Computed values

Within vdW-DF3-opt1, orthorhombic RhTi3 (#63) is found to have an average DOS within approximately ±0.2 eV of the Fermi level of 1.007 states/eV per atom.
Within HSE06+D3, a 2D sheet of monoclinic TiS2I2 (#12) (3 layers) is found to have an ionization potential of 6.4 eV.
the tetragonal Mn2Ge (1 0 0) surface (#139) (8.8 Å film) was studied in HSE06 (remark: doubtful: the result may have an error that comes from the set-up or the analysis), where its largest atomic spin magnetic moment equals 4.345 μ_B.
A Hg dopant on a Cd site (site 3 of 3) in monoclinic ordered Mg0.125Cd0.375Zn0.5O (#6) (1 in 6) was studied in r2SCAN, where its substitution energy E_sub equals 1.9 eV.
A Ta dopant on a Mo site in A15 IrMo3 (16.7% Ta) was studied in rMS-RPBEl, where its average DOS within approximately ±0.4 eV of the Fermi level equals 1.027 states/eV per atom.
Within PBEsol+DMFT, a 2D sheet of rhombohedral Cr3TiTe8 (#166) (2 layers) is found to have a largest long-lived d-shell local moment in the paramagnetic state of 3.116 μ_B and a largest instantaneous d-shell moment m_inst of 3.382 μ_B.
Within HSE06, the (11-20) surface of SrZnO2 (R-3m) (5.7 Å film) is found to have a calculated band-gap energy of 3.4 eV. Experiment gives SrZnO2 (Pnma) a band gap of 3.95 eV (nanostructure, optical absorption edge).
Within r²SCAN+D3(BJ), a neutral Ga-site vacancy (site 7 of 8) in rhombohedral ordered GaP0.125As0.5Sb0.375 (#160) (48-atom cell) (remark: doubtful) is found to have a net spin magnetisation per cell of 1 μ_B.